First-principles data

Task: estimate the r2SCAN result for Al4As3Bi (P-43m).
Answer: atomic volume 25.0 Å3/atom

Task: estimate the BEEF-vdW result for ScPtAg (No. 107).
Answer: atomic volume 18.5 Å3/atom

Q: What does r2SCAN give for Ga3Al2BAs6 (No. 156) (+0.8% biaxial strain parallel to (0001))?
A: The atomic volume is 21.6 Å3/atom.

Task: estimate the PET-MAD-S 1.6 (machine-learned potential) result for Sr2MgS3 (No. 164).
Answer: atomic volume 24.0 Å3/atom

Task: estimate the HSE06 result for In2Al5P3As4 (No. 160).
Answer: atomic volume 23.3 Å3/atom

Q: What does r2SCAN give for Cd4Hg2S3TeSe2 (No. 8) (-2.4% biaxial strain parallel to (001))?
A: The atomic volume is 27.5 Å3/atom.

Q: What does PBEsol give for Sr2SSe (R-3m)?
A: The atomic volume is 28.1 Å3/atom.

Q: What does PET-OMAD-S (machine-learned potential) give for RuN2 (Pnnm) (+1.5% uniaxial strain along [001])?
A: The atomic volume is 8.9 Å3/atom.

Task: estimate the r2SCAN result for PtPdAgGa (No. 99).
Answer: atomic volume 15.3 Å3/atom

Task: estimate the PBEsol result for In (No. 139) (under uniaxial strain of -1% in the [001] direction).
Answer: atomic volume 25.4 Å3/atom
In the lab, unstrained In (I4/mmm) shows a volume of 26.14 Å³/atom (diffraction).

Task: estimate the HISS+SOC result for Zr4FeCo (No. 97).
Answer: atomic volume 18.5 Å3/atom

Q: What does GAM give for HfAuAl (No. 187)?
A: The atomic volume is 18.2 Å3/atom.

Task: estimate the HSE06 result for WZn2Ga (P4/mmm).
Answer: atomic volume 14.5 Å3/atom

Q: What does PBEsol give for ordered Mg0.6Zn0.2Cd0.2 (No. 44) (under an applied pressure of 1 GPa)?
A: The atomic volume is 20.2 Å3/atom.

Task: estimate the HSE06 result for VInF3 (No. 221) (-2% biaxial strain parallel to (111)).
Answer: atomic volume 14.7 Å3/atom

Task: estimate the r2SCAN+SOC result for ordered La2GaAl2Sn0.5Ge0.5 (No. 44).
Answer: atomic volume 25.0 Å3/atom

Task: estimate the MACE-MPA-0 (machine-learned potential) result for InGa6P7 (No. 44) (+0.8% biaxial strain parallel to (001)).
Answer: atomic volume 21.9 Å3/atom

Q: What does PBEsol give for CuGaSn (No. 216)?
A: The atomic volume is 18.7 Å3/atom.

Task: estimate the LDA result for CdAl2GeSbAs3 (No. 8).
Answer: atomic volume 24.6 Å3/atom

Task: estimate the BEEF-vdW result for TiTe (No. 62).
Answer: atomic volume 21.7 Å3/atom
In the lab, TiTe (P63/mmc) shows a volume of 20.34 Å³/atom (diffraction).

Q: What does optPBE-vdW give for Na2YScS4 (No. 10)?
A: The atomic volume is 21.6 Å3/atom.

Q: What does PET-OMAD-S (machine-learned potential) give for GaVO4 (I-4)?
A: The atomic volume is 20.4 Å3/atom.

Task: estimate the optPBE-vdW result for TiTa2W3 (No. 123).
Answer: atomic volume 16.8 Å3/atom

Q: What does MACE-MPA-0 (machine-learned potential) give for CsLiOsO4 (No. 82)?
A: The atomic volume is 21.4 Å3/atom.